Calculated properties

| Crystal | System | Functional | Average volume per atom [Å^3/atom] | experiment |
|---|---|---|---|---|
| aluminium (Al) | +1% uniaxial strain along [001] | PET-OMAD-S (machine-learned potential) | 16.2 | unstrained Al (Fm-3m): volume = 16.41 Å³/atom (diffraction) |